DFT results

Q: What does r²SCAN give for cubic VPtSi (space group #216)?
A: The DOS within ~0.4 eV of EF is 0.633 states/eV per atom, the near-EF spin polarization is 99.30 % and the maximum site-projected spin moment is 1.109 μB.

Task: estimate the DFT-LDA result for monoclinic NbWTe4 (space group #8) (remark: doubtful: it includes the strain energy of another functional's geometry).
Answer: ΔEf -0.3 eV atom⁻¹

Q: What does PET-MAD-S 1.6 (machine-learned potential) give for orthorhombic Ga4AlSb5 (space group #44)?
A: The Debye temperature from elastic wave velocities is 247.8 K.

Q: What does HSE03 give for Ba2ZrSnO6 (space group Fm-3m)?
A: The calculated electronic band gap is 5.6 eV.
Experiment gives BaZr0.5Sn0.5O3 (alloy, Pm-3m) a band gap of 4.2 eV (UV-vis diffuse reflectance at room temperature).

Task: estimate the HSE06@PBE result for the (11-20) surface of ferroelectric lithium metaniobate (7.8 Å film).
Answer: EA 3.4 eV
Measurements on LiNbO3 (R3c) find an electron affinity of 1.5 eV.

Q: What does GGA-PBE give for monoclinic GaAl3B2N6 (space group #8)?
A: The calculated largest Eg near the Fermi energy is 4.039 eV and the calculated ε(lowest unoccupied) − ε(highest occupied) is 4.039 eV.

Q: What does GGA-PBE give for orthorhombic SnSiO4 (space group #20)?
A: The calculated electronic band gap is 3.1 eV.

Task: estimate the MACE-MPA-0 (machine-learned potential) result for Ge_Si (site 1 of 2) in monoclinic SnSi3O8 (space group #12) (1 in 9).
Answer: substitutional energy 2.9 eV